Computed values

C12H28NiP2Se4 [#14] by HSE06 hybrid DFT → calculated band gap 3.0 eV
RaRbF6 [#200] by r2SCAN+SOC (remark: doubtful: the cells may differ in a second way, such as a distortion that only some of them made, so their differences needn't come from the stated change) → density of states within about 0.4 eV of the Fermi level 0.986 states/eV per atom
Tl3KI4 [#65] by r2SCAN meta-GGA → bulk modulus 15 GPa
Al2PSb [I-42d], -0.8% uniaxial strain along [100] by HSE06 hybrid DFT → calculated band gap 1.8 eV
Ge5Si5C4 [R3m] by GGA-PBEsol → volume 15 Å³ per atom
corundum-type Ga2O3 by GGA-PBEsol → static dielectric constant 15; vs experimental value: Ga2O3 (alpha, corundum, R-3c): static permittivity = 12.14 (film, in the basal plane, 300 K, infrared ellipsometry with LST relation)
MgTiFe4 [F-43m], +0.5% uniaxial strain along [111] by SCAN+rVV10 (remark: doubtful) → magnetic moment 1.1 μB per atom
AlRuNbMg [#216] by N12 → formation energy -0.3 eV per atom
CaS2C2O6Cl6 [#148] by SOGGA → calculated band gap 4.7 eV
PdY [#62] by PET-OMat-S (machine-learned potential) → bulk modulus 82 GPa
Zn2SnCdTe4 [#40] by GGA-PBEsol (remark: doubtful: the gap is so narrow that the bands may be inverted) → electron effective mass 0.31 electron masses
Ni2Co3Mn3 [#71], +3% (100) biaxial strain, out-of-plane dimension fixed by HSE12s → magnetic moment 2.3 μB per atom
Ga3Al5Co6 [#6], Pm ordering, 50% unlike pairs by DFT-LDA → density of states within about 0.4 eV of the Fermi level 0.703 states/eV per atom
MoZr2HfTe8 [#12] by r2SCAN+rVV10 → volume 29 Å³ per atom
HfTiNi2Cu2In2 [I-4] by DFT-LDA → density of states within about 0.4 eV of the Fermi level 0.583 states/eV per atom
NbCoPb2O6 [#225] by HSE06 hybrid DFT → calculated smallest direct gap 2.701 eV
AlLaSe3 [#167] by MS1 → volume 24 Å³ per atom
C6H20Cl2N2O10 [C2/c], at 6 GPa by rVV10 → calculated band gap 6.0 eV
Au5Li [#10] by MACE-MPA-0 (machine-learned potential) → volume 17 Å³ per atom
Cu2LiMg3 [#123] by WC → volume 17 Å³ per atom
Zn7Ta [#225], +1.5% [111] uniaxial strain by GGA-PBEsol → volume 15 Å³ per atom
CdLaCsSe3 [#63] by r2SCAN meta-GGA → formation energy -1.7 eV per atom
CuPN2 [#122] by r2SCAN meta-GGA → elastic constant C33 360.9 GPa, elastic constant C44 138.4 GPa, Poisson's ratio (Hill average) 0.289, longitudinal speed of sound in a polycrystal 8.338 km/s, transverse speed of sound in a polycrystal 4.544 km/s, elastic Debye temperature 711.5 K
CrSBr [#12] by HSE06 hybrid DFT → calculated band gap 2.1 eV; vs experimental value: CrSBr (Pmmn): band gap = 1.5 eV (single crystal, direct, approximate value)